DFT-PBE run on NiAg2Hg [C2/m], -1.6% biaxial strain in the (100) plane finished: lattice constant a = 10.63 Å, lattice constant b = 2.936 Å, lattice constant c = 4.669 Å, density = 11.65 g/cm³, mean distance to the nearest neighbour = 2.700 Å, shortest distance from Hg to its first shell of neighbours = 2.758 Å
DFT-PBEsol run on Y2Ti2O5S2 [I4/mmm] finished: lattice constant a = 3.755 Å, lattice constant c = 22.69 Å, density = 4.334 g/cm³, mean distance to the nearest neighbour = 2.143 Å, shortest distance from O to its first shell of neighbours = 1.800 Å, longest distance from O to its first shell of neighbours = 1.937 Å; vs experiment: a = 3.777, c = 22.78 Å (powder X-ray diffraction)
DFT-r2SCAN run on Ta2Nb3C2N3 [Amm2] finished: lattice constant a = 2.868 Å, lattice constant b = 2.994 Å, lattice constant c = 25.85 Å, density = 10.57 g/cm³, mean distance to the nearest neighbour = 2.230 Å, shortest distance from N to its first shell of neighbours = 2.197 Å
DFT-r2SCAN run on ordered Al0.2Sc0.8N [R-3m] finished: lattice constant a = 3.125 Å, lattice constant c = 38.14 Å, density = 4.275 g/cm³, mean distance to the nearest neighbour = 2.198 Å, shortest distance from Al to its first shell of neighbours = 2.126 Å, longest distance from Al to its first shell of neighbours = 2.126 Å
DFT-r2SCAN run on Al3PAsSb [P3m1] finished: lattice constant a = 4.080 Å, lattice constant c = 10.04 Å, density = 3.541 g/cm³, mean distance to the nearest neighbour = 2.450 Å
DFT-PBE run on Ba2ZrPbO6 [P4/mmm] finished: lattice constant a = 6.041 Å, lattice constant c = 4.292 Å, density = 7.093 g/cm³, mean distance to the nearest neighbour = 2.292 Å
DFT-PBEsol run on In2NP [Pmc21] finished: lattice constant a = 3.830 Å, lattice constant b = 6.646 Å, lattice constant c = 6.265 Å, density = 5.719 g/cm³, mean distance to the nearest neighbour = 2.266 Å, shortest distance from In to its first shell of neighbours = 2.173 Å
DFT-PBEsol run on K2NiF4-type Ca2SiO4, biaxially strained by +1% in the (110) plane finished: lattice constant a = 3.579 Å, lattice constant c = 11.72 Å, density = 3.811 g/cm³, mean distance to the nearest neighbour = 1.952 Å, shortest distance from Ca to its first shell of neighbours = 2.325 Å, longest distance from Ca to its first shell of neighbours = 2.551 Å; vs experiment: unstrained Ca2SiO4 (phase not stated): density 3.27 g/cm³; unstrained Ca2SiO4 (α_HP, I4/mmm): a = 3.564, c = 11.66 Å
DFT-PBE run on ordered Si0.5Ge0.25Sn0.25 [P3m1], biaxially strained by +1% in the (0001) plane finished: lattice constant a = 4.156 Å, lattice constant c = 6.783 Å, density = 4.051 g/cm³, mean distance to the nearest neighbour = 2.498 Å, shortest distance from Ge to its first shell of neighbours = 2.449 Å, longest distance from Ge to its first shell of neighbours = 2.516 Å
DFT-PBEsol run on GdYbAl2O6 [P-3m1], at 10 GPa finished: lattice constant a = 3.373 Å, lattice constant c = 11.25 Å, density = 7.196 g/cm³, mean distance to the nearest neighbour = 1.900 Å, shortest distance from Al to its first shell of neighbours = 1.781 Å, longest distance from Al to its first shell of neighbours = 1.947 Å
PBE+U run on Fe2TiO4 [I41/amd] finished: lattice constant a = 6.153 Å, lattice constant c = 8.500 Å
DFT-PBE run on InGaNAs [R3m], -2% biaxial strain in the (0001) plane finished: lattice constant a = 3.736 Å, lattice constant c = 18.98 Å, density = 5.937 g/cm³, mean distance to the nearest neighbour = 2.143 Å, shortest distance from As to its first shell of neighbours = 2.393 Å, longest distance from As to its first shell of neighbours = 2.670 Å
DFT-PBEsol run on RuCuAg [I4mm], biaxially strained by +1% in the (110) plane finished: lattice constant a = 2.617 Å, lattice constant c = 12.17 Å, density = 10.86 g/cm³, mean distance to the nearest neighbour = 2.609 Å, shortest distance from Ag to its first shell of neighbours = 2.617 Å, longest distance from Ag to its first shell of neighbours = 2.887 Å
DFT (LDA) run on CoNi3GeSi3 [Pm] finished: lattice constant a = 5.176 Å, lattice constant b = 3.224 Å, lattice constant c = 5.649 Å, density = 6.903 g/cm³, mean distance to the nearest neighbour = 2.255 Å, β of the conventional cell = 90.21 °
DFT-PBE run on Mg2Zn2TeSe3 [Fmm2], biaxially strained by -0.75% in the (001) plane finished: lattice constant a = 8.371 Å, lattice constant b = 8.410 Å, lattice constant c = 12.11 Å, density = 4.238 g/cm³, mean distance to the nearest neighbour = 2.544 Å, shortest distance from Zn to its first shell of neighbours = 2.494 Å
DFT-PBE run on MgY2GeS6 [P-6m2], at 4 GPa finished: lattice constant a = 4.175 Å, lattice constant c = 14.80 Å, density = 3.472 g/cm³, mean distance to the nearest neighbour = 2.464 Å, shortest distance from Ge to its first shell of neighbours = 2.345 Å, longest distance from Ge to its first shell of neighbours = 2.410 Å
DFT-PBE run on Pb2ZrTiO6 [I4mm], uniaxial strain ∥ [001]: +0.5% finished: lattice constant a = 5.695 Å, lattice constant c = 8.704 Å, density = 7.642 g/cm³, mean distance to the nearest neighbour = 2.051 Å, shortest distance from Ti to its first shell of neighbours = 1.800 Å, longest distance from Ti to its first shell of neighbours = 1.991 Å
DFT-PBEsol run on Te2V2O9 [Fdd2], +3% biaxial strain in the (001) plane finished: lattice constant a = 6.955 Å, lattice constant b = 28.84 Å, lattice constant c = 6.979 Å, density = 4.755 g/cm³, mean distance to the nearest neighbour = 1.784 Å, shortest distance from Te to its first shell of neighbours = 1.889 Å; vs experiment: Te2V2O9 (Fdd2): a = 6.794, b = 28.01, c = 7.218 Å (diffraction, on the paper's own axes)
DFT-PBEsol run on InCu7O4 [P2/m], at 8 GPa (remark: doubtful) finished: lattice constant a = 3.745 Å, lattice constant b = 5.542 Å, lattice constant c = 7.236 Å, density = 7.061 g/cm³, mean distance to the nearest neighbour = 1.877 Å, shortest distance from O to its first shell of neighbours = 1.827 Å
DFT-PBE run on cubic CsPbBr3, biaxially strained by -2% in the (111) plane finished: lattice constant a = 5.980 Å, density = 4.508 g/cm³, mean distance to the nearest neighbour = 3.225 Å, shortest distance from Pb to its first shell of neighbours = 2.990 Å, longest distance from Pb to its first shell of neighbours = 2.990 Å, strain normal to the (111) plane = 2.663 %; vs experiment: unstrained CsPbBr3 (cubic perovskite, Pm-3m): a = 5.874 Å; unstrained CsPbBr3 (orthorhombic, Pnma): density 4.87 g/cm³ (300 K)
r2SCAN+D3(BJ) run on In3GaSe2S2 [R3m], +1.6% biaxial strain in the (0001) plane finished: lattice constant a = 3.931 Å, lattice constant c = 48.69 Å, density = 4.864 g/cm³, mean distance to the nearest neighbour = 2.556 Å, shortest distance from Ga to its first shell of neighbours = 2.446 Å, longest distance from Ga to its first shell of neighbours = 2.622 Å
DFT-PBEsol run on ScInGaAlO6 [R3], +3% biaxial strain in the (0001) plane finished: lattice constant a = 5.324 Å, lattice constant c = 13.41 Å, density = 5.335 g/cm³, mean distance to the nearest neighbour = 1.995 Å, shortest distance from In to its first shell of neighbours = 2.112 Å, longest distance from In to its first shell of neighbours = 2.328 Å
DFT-PBEsol run on LiSbS2 [C2/c], uniaxial strain ∥ [010]: -0.8% finished: lattice constant a = 7.611 Å, lattice constant b = 7.546 Å, lattice constant c = 6.662 Å, density = 4.077 g/cm³, mean transverse strain = 0.137 %; vs experiment: LiSbS2 (C2/c): a = 8.021, b = 7.924, c = 6.699 Å (293 K, powder X-ray diffraction, on the paper's own axes)
DFT (LDA) run on HfSi2N4 [Pm], uniaxial strain ∥ [010]: -2% finished: lattice constant a = 7.721 Å, lattice constant b = 2.983 Å, lattice constant c = 7.790 Å, density = 5.892 g/cm³, mean distance to the nearest neighbour = 1.776 Å, shortest distance from Si to its first shell of neighbours = 1.698 Å